DFT results

Formula  Symmetry  Functional  Volume [A^3/atom]  experiment
Co3Te4  C2/m  r²SCAN+rVV10  20.6  -
NaMgCl3  R-3  GGA-PBEsol  22.6  -
β-ZrNCl  -  HSE06+D3  16.6  volume 17.29 Å³/atom (diffraction)
NaTlSe2  I4/mcm  HSE06+D3  24.0  -